Formula  Space group  System  experiment  Method  Remark  Result
LiBiTe2  R3m  -  -  PBEsol  -  D_calc 5.393 g/cc; nearest-neighbor distance averaged over all atoms 2.820 Å; lattice parameter a 5.088 Å; c-axis length 19.42 Å; average nearest-neighbor distance at the 4-coordinate Bi site 2.962 Å
InBN2  P-4m2  -  -  PBE  -  D_calc 6.260 g/cc; nearest-neighbor distance averaged over all atoms 1.792 Å; lattice parameter a 2.946 Å; c-axis length 4.697 Å; average nearest-neighbor distance at the 4-coordinate B site 1.679 Å
Cs2CuAlCl6  P4/mmm  -  -  PBE  -  D_calc 3.409 g/cc; nearest-neighbor distance averaged over all atoms 2.614 Å; lattice parameter a 4.947 Å; c-axis length 11.32 Å; average distance from the Cl site to the atoms in its nearest-neighbour shell 2.426 Å
CdZnO2  I41/amd  -  -  PBEsol  -  D_calc 7.620 g/cc; nearest-neighbor distance averaged over all atoms 2.091 Å; lattice parameter a 4.552 Å; c-axis length 8.824 Å; average nearest-neighbor distance at the 6-coordinate Cd site 2.317 Å
TaMoS2Se2  P3m1  -  -  PBE+D3(BJ)  -  D_calc 7.155 g/cc; nearest-neighbor distance averaged over all atoms 2.476 Å; lattice parameter a 3.290 Å; c-axis length 12.35 Å; average nearest-neighbor distance at the 6-coordinate Ta site 2.515 Å
CrCoB8  C2/m  -  -  PBE  -  D_calc 4.408 g/cc; nearest-neighbor distance averaged over all atoms 1.787 Å; lattice parameter a 7.113 Å; b lattice parameter 2.971 Å; c-axis length 7.106 Å; lattice parameter β (conventional cell) 98.03 °
LiVBr4  I41md  -  -  PBEsol  -  D_calc 4.428 g/cc; nearest-neighbor distance averaged over all atoms 2.500 Å; lattice parameter a 8.557 Å; c-axis length 7.734 Å; average nearest-neighbor distance at the 3-coordinate Br site 2.579 Å
Re4S3Se5  P3m1  -  -  PBE+D3(BJ)  -  D_calc 9.493 g/cc; nearest-neighbor distance averaged over all atoms 2.459 Å; lattice parameter a 3.143 Å; c-axis length 25.27 Å; average nearest-neighbor distance at the 6-coordinate Re site 2.486 Å
ErAs (erbium arsenide)  Fm-3m  -  a = 5.75 Å (NaCl type)  PBEsol  -  D_calc 8.602 g/cc; nearest-neighbor distance averaged over all atoms 2.859 Å; lattice parameter a 5.719 Å; average nearest-neighbor distance at the 6-coordinate Er site 2.859 Å
IrCuAl2  P4/mmm  -  -  PBE  -  D_calc 9.507 g/cc; nearest-neighbor distance averaged over all atoms 2.594 Å; lattice parameter a 2.989 Å; c-axis length 6.055 Å; average nearest-neighbor distance at the 8-coordinate Cu site 2.588 Å
Sn2Re2S7Se  P3m1  -  -  PBE+D3(BJ)  -  D_calc 6.337 g/cc; nearest-neighbor distance averaged over all atoms 2.503 Å; lattice parameter a 3.433 Å; c-axis length 23.45 Å; average nearest-neighbor distance at the 6-coordinate Sn site 2.570 Å
Ge2InSbTe5  Cm  -  Ge2InSbTe5 (trigonal, P-3m1): density 6.4356 g/cm³ (X-ray density from lattice parameters)  PBEsol  -  D_calc 6.430 g/cc; nearest-neighbor distance averaged over all atoms 2.845 Å; lattice parameter a 13.24 Å; b lattice parameter 5.986 Å; c-axis length 9.351 Å; lattice parameter β (conventional cell) 134.7 °
rock-salt tin selenide  -  (110) in-plane biaxial strain of -2.4%  unstrained SnSe (Pnma): density 6.179 g/cm³  PBE  -  D_calc 6.094 g/cc; nearest-neighbor distance averaged over all atoms 2.956 Å; shortest Sn–neighbor distance in the first coordination shell 2.956 Å; longest Sn bond length in the first coordination shell 3.020 Å; lattice strain Δd/d0 of the (110) planes 1.770 %
PtCoAl2  Fm-3m  -  -  PBEsol  -  D_calc 9.846 g/cc; nearest-neighbor distance averaged over all atoms 2.565 Å; lattice parameter a 5.923 Å; average nearest-neighbor distance at the 8-coordinate Pt site 2.565 Å
In2AlAs3  P3m1  -  -  PBEsol  -  D_calc 5.057 g/cc; nearest-neighbor distance averaged over all atoms 2.551 Å; lattice parameter a 4.195 Å; c-axis length 20.74 Å; average nearest-neighbor distance at the 4-coordinate As site 2.578 Å
AuAg7InSb  Pm  -  -  PBEsol  -  D_calc 10.54 g/cc; nearest-neighbor distance averaged over all atoms 2.833 Å; lattice parameter a 4.623 Å; b lattice parameter 2.978 Å; c-axis length 13.59 Å; lattice parameter β (conventional cell) 90.82 °
LiFeCl4  Cmmm  -  -  PBE  not the ground state  D_calc 2.475 g/cc; nearest-neighbor distance averaged over all atoms 2.402 Å; lattice parameter a 8.049 Å; b lattice parameter 9.526 Å; c-axis length 3.580 Å; average nearest-neighbor distance at the 3-coordinate Cl site 2.538 Å
Sn2SbVO6  Amm2  -  -  PBE  -  D_calc 4.667 g/cc; nearest-neighbor distance averaged over all atoms 1.913 Å; lattice parameter a 7.550 Å; b lattice parameter 6.107 Å; c-axis length 7.810 Å; average nearest-neighbor distance at the 5-coordinate Sn site 2.435 Å
MnP-type iron arsenide  -  -  density 7.83 g/cm³, a = 5.44, b = 3.371, c = 6.026 Å (diffraction, on the paper's own axes)  PBEsol  -  D_calc 8.406 g/cc; nearest-neighbor distance averaged over all atoms 2.304 Å; lattice parameter a 5.384 Å; b lattice parameter 3.219 Å; c-axis length 5.962 Å; average nearest-neighbor distance at the 8-coordinate As site 2.491 Å
Cu2SnGeO6  R3  -  -  PBEsol  -  D_calc 6.675 g/cc; nearest-neighbor distance averaged over all atoms 1.954 Å; lattice parameter a 5.113 Å; c-axis length 13.66 Å; average nearest-neighbor distance at the 3-coordinate Cu site 2.018 Å
cubic titanium disulfide  Fd-3m  -  TiS2 (P-3m1): density 3.28 g/cm³  PBEsol  -  D_calc 3.350 g/cc; nearest-neighbor distance averaged over all atoms 2.405 Å; lattice parameter a 9.612 Å; average nearest-neighbor distance at the 6-coordinate Ti site 2.405 Å
ScMn2AlAs  I4mm  AFM stacking of FM (110) layers  -  PBEsol  -  D_calc 5.559 g/cc; nearest-neighbor distance averaged over all atoms 2.491 Å
ZrTe2 (zirconium ditelluride)  Pa-3  -  ZrTe2 (P-3m1): density 6.38 g/cm³  PBE+D3(BJ)  -  D_calc 6.521 g/cc; nearest-neighbor distance averaged over all atoms 2.902 Å; lattice parameter a 7.066 Å; shortest interatomic distance involving Zr 2.902 Å
Zr3S2Se2Te2  C2/m  -  -  rev-vdW-DF2  -  D_calc 5.184 g/cc; nearest-neighbor distance averaged over all atoms 2.666 Å; lattice parameter a 14.34 Å; b lattice parameter 3.785 Å; c-axis length 9.336 Å; lattice parameter β (conventional cell) 108.2 °
CdCl2  P63mc  -  CdCl2 (C19, R-3m): density 4.047 g/cm³  PBE+D3(BJ)  -  D_calc 4.051 g/cc; nearest-neighbor distance averaged over all atoms 2.652 Å; lattice parameter a 3.855 Å; c-axis length 11.68 Å; average nearest-neighbor distance at the 3-coordinate Cl site 2.652 Å
Li8VO6  R-3  -  -  PBEsol  -  D_calc 2.783 g/cc; nearest-neighbor distance averaged over all atoms 1.911 Å; lattice parameter a 5.318 Å; c-axis length 14.79 Å; average nearest-neighbor distance at the 6-coordinate V site 1.976 Å
WSe3 (tungsten triselenide)  P4/ncc  -  -  PBEsol  -  D_calc 6.131 g/cc; nearest-neighbor distance averaged over all atoms 2.345 Å; lattice parameter a 6.169 Å; c-axis length 11.98 Å; average distance from the Se site to the atoms in its nearest-neighbour shell 2.406 Å
Sn2SbAuTe5  P3m1  -  -  PBEsol  -  D_calc 7.683 g/cc; nearest-neighbor distance averaged over all atoms 2.977 Å; lattice parameter a 4.273 Å; c-axis length 16.32 Å; average nearest-neighbor distance at the 6-coordinate Sn site 3.088 Å
BaPbHf2O6  Pmm2  -  -  PBEsol  -  D_calc 9.323 g/cc; lattice parameter a 4.139 Å; c-axis length 4.152 Å
HfTiGe2  P21/m  -  -  PBEsol  -  D_calc 9.201 g/cc; nearest-neighbor distance averaged over all atoms 2.611 Å; lattice parameter a 5.202 Å; b lattice parameter 3.803 Å; c-axis length 6.780 Å; lattice parameter β (conventional cell) 90.44 °
Li2GdIn  Fm-3m  -  -  PBE  -  D_calc 5.734 g/cc; nearest-neighbor distance averaged over all atoms 2.996 Å; lattice parameter a 6.919 Å; average nearest-neighbor distance at the 8-coordinate Gd site 2.996 Å
D022 titanium trialuminide  -  -  density 3.4 g/cm³, a = 3.85, c = 8.6 Å (TiAl3 type (DO22))  r2SCAN  -  D_calc 3.422 g/cc; nearest-neighbor distance averaged over all atoms 2.702 Å; lattice parameter a 3.821 Å; c-axis length 8.562 Å; shortest interatomic distance involving Al 2.702 Å